First-principles data

At the optB88-vdW level, V<sub>6</sub>O<sub>13</sub> [C2/m] shows a net moment of 0.21 μB/atom.
At the MS2 level, Rb<sub>2</sub>Zn<sub>3</sub>Se<sub>4</sub>O<sub>12</sub> [P2<sub>1</sub>/c] shows an energy of formation of -1.24 eV/atom.
According to HSEsol, matlockite-type SrClF has an energy of formation of -3.47 eV/atom.
According to optB86b-vdW, A15 SnNb<sub>3</sub> has a lattice constant a of 5.284 Å. When SnNb3 (Pm-3n) is measured, a = 5.289 Å (beta-W type, polycrystal, X-ray diffraction).
According to HSE06+D3, BiAgP<sub>2</sub>Se<sub>6</sub> [R-3] has a volume of 24.1 Å³/atom. When it is measured, the volume is 25.30 Å³/atom (293 K, diffraction).
At the revPBE+D3 level, In<sub>2</sub>SrAs<sub>2</sub> [P6<sub>3</sub>/mmc] shows a volume of 27.9 Å³/atom.
According to GGA-PBEsol, β-NaBH<sub>4</sub> [P4<sub>2</sub>/nmc] has an energy of formation of -0.33 eV/atom. In the lab, NaBH4 (Fm-3m) shows a formation enthalpy of -43.82 kcal/mol, or -0.3167 eV/atom (298 K).
At the LDA level, AlB2-type HoB<sub>2</sub> shows a volume of 11.3 Å³/atom. When it is measured, the volume is 11.85 Å³/atom (diffraction).
At the optB86b-vdW level, AlTiNi<sub>2</sub> [Fm-3m] shows a lattice constant a of 5.860 Å. As measured, it has a = 5.87 Å.
According to SCAN, paramelaconite (Cu<sub>4</sub>O<sub>3</sub>) has a volume of 11.8 Å³/atom. When Cu4O3 (I41/amd) is measured, the volume is 12.09 Å³/atom (diffraction).
According to rVV10, cubic SnBaO<sub>3</sub> [Pm-3m] has an isotropic shear modulus of 89.6 GPa, an isotropic Young's modulus of 220 GPa, an isotropic Poisson's ratio of 0.230, an elastic constant C11 of 254 GPa, an elastic constant C12 of 76.8 GPa and an elastic constant C13 of 76.8 GPa. Experiment gives it a shear modulus of 99.9 GPa (ceramic, 298 K, 95% dense), a Young's modulus of 244 GPa (cubic, ceramic) and a Poisson's ratio of 0.22 (cubic, ceramic, 298 K, about 95% dense, derived from measured E and G).
According to vdW-DF2, L12 ScPt3 [Pm-3m] has a volume of 17.6 Å³/atom. In the lab, it shows a volume of 15.50 Å³/atom (diffraction).
According to r²SCAN, rock-salt YbSe [Fm-3m] has a volume of 24.5 Å³/atom. Experimentally, it has a volume of 22.67 Å³/atom (diffraction).
According to BEEF-vdW, TiCoSn [F-43m] has a spin moment of Ti of 0.31 μB and a spin moment of Co of 0.36 μB.
At the rev-vdW-DF2 level, GdAgGe [P-62m] shows a longitudinal speed of sound of 4.09 km/s, a transverse speed of sound of 2.34 km/s and a Debye temperature of 280 K.
According to vdW-DF-cx, smithsonite (ZnCO3) [R-3c] has a lattice constant a of 4.669 Å and a lattice constant c of 14.894 Å. In the lab, it shows a = 4.66, c = 14.99 Å (smithsonite).